According to PET-OMAD-S+D3(BJ) (machine-learned potential), MgCdCl2Br2 (space group Cm) has a bulk modulus of 24 GPa.
According to PBE+D3(BJ), Zn substituting for In in InPS4 (space group I-4) (1 in 5) has a computed widest gap near the Fermi level of 2.339 eV and a computed gap between filled and empty levels of 0.000 eV. As measured, undoped InPS4 (I-4) has a band gap of 3.44 eV.